Computed values

Q: What does PBE give for Al4As3Sb (Pmm2) (-0.8% (100) biaxial strain)?
A: The theoretical direct gap Eg,dir is 0.936 eV.

Task: estimate the PBE result for a freestanding sheet of BN (isotropic in-plane strain of +0.75%) (remark: without LO-TO splitting).
Answer: maximum zone-center phonon frequency (no LO-TO splitting) 1305 1/cm

Q: What does B3LYP give for Ge3Si2Sn (P3m1) (+0.5% [0001] uniaxial strain)?
A: The theoretical direct gap Eg,dir is 1.074 eV.

Task: estimate the AM05 result for GePdTi (P-62m).
Answer: density of states within about 0.2 eV of the Fermi energy 0.479 states/eV per atom

Q: What does PBE give for Sn2Si4C5Ge (Pm) (-0.5% uniaxial strain along [100])?
A: The volume is 13.8 Å^3/atom.

Q: What does PBEsol give for beta-HgS (F-43m) (on the lattice of CdS)?
A: The bulk modulus K is 73 GPa.
In the lab, unstrained HgS (phase not stated) shows a bulk modulus of 68.6 GPa.

Task: estimate the r2SCAN result for PbZn5STe5 (P3m1).
Answer: heat of formation -0.52 eV per atom

Task: estimate the PBEsol result for Hf2N4TiZr (Cmmm) (8 GPa).
Answer: unit-cell parameter a 6.225 Å, lattice constant b 8.806 Å, cell parameter along the c axis 3.119 Å, calculated density 10.72 g/cc, mean NN distance 2.176 Å and shortest N nearest-neighbour distance 2.148 Å

Q: What does PBE give for LiInO2 (I41/amd) (+2% uniaxial strain along [001]) (remark: without LO-TO splitting)?
A: The maximum zone-center phonon frequency (no LO-TO splitting) is 537 1/cm.

Task: estimate the SevenNet-l3i5 (machine-learned potential) result for KNaCo4Se4 (C2/m).
Answer: heat of formation -0.47 eV per atom

Task: estimate the rSCAN result for paraelectric hexagonal MnO3Y.
Answer: largest local magnetic moment (spin contribution) 3.759 μ_B
As measured, MnO3Y (P63cm) has an ordered moment of 3.09 μB (for Mn, at 1.5 K, by neutron diffraction, on a powder).

Q: What does HSE06 give for GaLiTe2 (R3m)?
A: The theoretical direct gap Eg,dir is 0.224 eV.
Experiment gives GaLiTe2 (chalcopyrite, I-42d) a band gap of 2.41 eV (single crystal, 298 K).

Task: estimate the PBE+D3 result for Al5NP4 (Imm2) (-0.8% [010] uniaxial strain).
Answer: hole effective mass (harmonic mean over directions) 0.424 m_0, E(ε) − E(0) 0.538 meV atom⁻¹ and uniaxial normal stress (compression negative) -1.192 GPa

Q: What does GW (G0W0 from PBEsol) give for Al2BiO6Sc (R3) (remark: doubtful: the step to a band edge, which was taken from another method's bands, may not hold here)?
A: The theoretical direct gap Eg,dir is 4.490 eV.

Task: estimate the GW (G0W0 from PBE) result for rock-salt CaSe (Fm-3m).
Answer: theoretical direct gap Eg,dir 4.582 eV
As measured, it has a smallest direct gap of 4.9 eV (NaCl type, single crystal, 2 K, direct gap at X point).

Q: What does GW (G0W0 from PBE) give for α-quartz O2Si (P3221) (1.5 GPa)?
A: The theoretical direct gap Eg,dir is 9.420 eV.
In experiments on O2Si (P42/mnm) at ambient pressure, the optical gap is 8.75 eV (single crystal, 290 K, optical absorption threshold).